Calculated properties

Calculations on C4H6O2 (P21/c) (under an applied pressure of 3 GPa) with r2SCAN+D4 yield a theoretical band gap of 5.30 eV. With rVV10, we obtain for Zr3Se2Te4 (P-3m1) (under biaxial strain of -2.25% in the (0001) plane) a theoretical band gap of 0.00 eV. With DFT-HSE06, we obtain for cubic BaZrO3 (Pm-3m) (-2% biaxial strain in the (110) plane) a theoretical band gap of 4.63 eV. In the lab, unstrained BaZrO3 (perovskite, Pm-3m) shows a band gap of 5.0 eV (powder, optical spectroscopy). With DFT-HSE06, we obtain for Ir2PbB2 (I4/mmm) a theoretical band gap of 0.00 eV. Calculations on ordered Ir2Si0.5Ge0.5 (Pmn21) (same cell size and shape as Co4SiGe) with DFT-PBEsol yield a theoretical band gap of 0.00 eV. Calculations on C6H11NO2 (P-1) with rev-vdW-DF2 yield a theoretical band gap of 4.94 eV. Calculations on Bi3GaS3Te3 (Pm) with DFT (LDA) yield a theoretical band gap of 0.39 eV. Calculations on ZrHg2Sb (I-4m2) with DFT-HSE06 yield a theoretical band gap of 0.00 eV. With DFT-PBEsol, we obtain for Ga5N2P2As (C2221) (remark: doubtful: it relaxed to a cell whose proportions differ from the given one's by over 8%) a theoretical band gap of 0.53 eV. Calculations on RbCrS2 (C2/c) with DFT-HSE06 (remark: doubtful: it relaxed to a cell whose proportions differ from the given one's by over 8%) yield a theoretical band gap of 2.17 eV. Calculations on SrTaAsO6 (P312) with DD-r2SCANH yield a theoretical band gap of 5.55 eV. Calculations on L12 TiAl3 (under biaxial strain of -1.5% in the (001) plane) with rSCAN yield a theoretical band gap of 0.00 eV. Experimentally, unstrained TiAl3 (phase not stated) has a band gap of 0 eV (metallic, no gap).